Calculated properties

## intermetallic Mg14NbCu (No. 187)
MS2 results
N(E) within ~0.4 eV of E_F: 0.456 states/eV per atom

## post-perovskite calcium iridate
PBEsol results
V/N: 11.1 Å^3/atom
measured: volume = 11.34 Å³/atom (diffraction)

## intermetallic Sc3Pt2In (No. 123), (101) face, 12.6 Å film
SG4 results
remark: doubtful: it includes the strain energy of another functional's geometry
specific surface energy: 1.65 J m-2

## Hf4C2AsTe (No. 187), (11-20) face, 5.1 Å film
SevenNet-l3i5 (machine-learned potential) results
specific surface energy: 1.43 J m-2

## Hf5TiN5 (C2/m), (100) surface, 14.1 Å film
HSE06 results
remark: doubtful: it includes the strain energy of another functional's geometry
specific surface energy: 2.95 J m-2

## MgSnO2 (magnesium tin oxide) (No. 25)
LDA results
formation enthalpy: -2.12 eV per atom

## intermetallic BaCuZn2 (No. 160)
PET-OMat-S (machine-learned potential) results
bulk modulus B: 40 GPa

## MnAuCuAl (F-43m)
MACE-MPA-0 (machine-learned potential) results
formation enthalpy: -0.19 eV per atom

## Fe3NiN (Pm-3m)
PET-OMat-S (machine-learned potential) results
V/N: 10.7 Å^3/atom

## intermetallic AgCu8In3 (No. 8), neutral Cu vacancy (site 2 of 4), 36-atom cell
r2SCAN results
N(E) within ~0.4 eV of E_F: 0.368 states/eV per atom

## PbTe2 (lead telluride) (No. 58), (001) face, 9.5 Å film
SCAN results
ionization potential: 4.59 eV

## BaSbP2 (C2/m)
PBEsol results
formation enthalpy: -0.61 eV per atom

## Pt2AgB (platinum silver boride) (No. 160)
PET-MAD-S 1.6 (machine-learned potential) results
lowest zone-centre optic mode frequency (negative when imaginary): 54.78 1/cm

## ZnCdHg6S4Te2Se2 (Cm)
PBEsol results
formation enthalpy: -0.28 eV per atom

## calcium monophosphide (No. 189), Pb on the P site (site 1 of 2), 1 in 18
r2SCAN results
theoretical largest energy gap near the Fermi level: 0.216 eV
theoretical energy gap between occupied and unoccupied states: 0.000 eV

## TlCdCrCl6 (thallium cadmium chromium chloride) (No. 149), (11-20) face, 13.0 Å film
r²SCAN+rVV10 results
remark: doubtful: it includes the strain energy of another functional's geometry
specific surface energy: 0.35 J m-2